Calculations on rocksalt lead selenide [Fm-3m] with DFT-HSE06 yield an atomic volume of 29.3 A^3/atom. Experimentally, it has a volume of 28.67 Å³/atom (298 K, diffraction).

With revPBE, we obtain for KPb2Cl5 [P21/c] (remark: the highest of several in any direction) a zone-center LO phonon frequency of 214 cm⁻¹.

With RPBE, we obtain for beta-gallium oxide [C2/m] a shear modulus (isotropic average) of 64.7 GPa, a polycrystalline Young's modulus E of 169 GPa, an isotropic Poisson's ratio of 0.305, an elastic stiffness coefficient c11 of 194 GPa, an elastic stiffness coefficient c12 of 105 GPa and an elastic stiffness coefficient c13 of 104 GPa. Experimentally, it has a shear modulus of 79.9 GPa (single crystal, resonant ultrasound spectroscopy), a Young's modulus of 228 GPa (β, Voigt average from measured single-crystal stiffnesses) and a Poisson's ratio of 0.31 (single crystal, resonant ultrasound spectroscopy).

With vdW-DF3-opt2, we obtain for Cr3B4 [Immm] an a of 2.929 Å, a cell length b of 2.906 Å and a unit cell dimension c of 12.972 Å. Experimentally, it has a = 2.949, b = 2.992 Å (powder, X-ray diffraction, on the paper's own axes).

With r²SCAN+D4, we obtain for antifluorite lithium telluride an a of 6.487 Å. As measured, Li2Te (Fm-3m) has a = 6.52 Å (anti-fluorite, 298 K).

With rev-vdW-DF2, we obtain for C12A7 [I-4] a formation enthalpy of -3.21 eV atom⁻¹. Measurements on Ca12Al14O33 (I-43d) find a formation enthalpy of -4617 kcal/mol (298 K).

With vdW-DF2, we obtain for palladium(II) selenide [P4_2/mbc] an atomic volume of 22.8 A^3/atom. In experiments on it, the volume is 19.50 Å³/atom (153 K, diffraction).

Calculations on hcp magnesium with PET-MAD, Reuss's bound at 300 K, on a structure that the potential relaxed and DFT didn't yield a bulk modulus B_0 of 36 GPa. In experiments on Mg (P63/mmc), the bulk modulus is 36.9 GPa (hexagonal, single crystal, 0 K, Reuss value from single-crystal elastic constants).